Computed values

* Al8Ga4PtPdLa2 (#139): r2SCAN volume 18.9 Å³/atom
* Y2Se3 (yttrium(III) selenide) (#167): PET-OMat-S (machine-learned potential) volume 29.1 Å³/atom
* Pt2Pd2Fe (#8): HSE12 volume 14.8 Å³/atom
* Cu2GeSTeSe (#1): PBEsol volume 21.7 Å³/atom
* Cr2Y2CSi2 (#12): r2SCAN volume 15.9 Å³/atom
* Rh4MgSe8 (#216): r2SCAN volume 22.2 Å³/atom
* Ir3V (#194): r²SCAN+SOC volume 13.8 Å³/atom; vs lab value: Ir3V (Pm-3m): volume = 13.83 Å³/atom (diffraction)
* In2Ti6Se (#225): r2SCAN volume 18.9 Å³/atom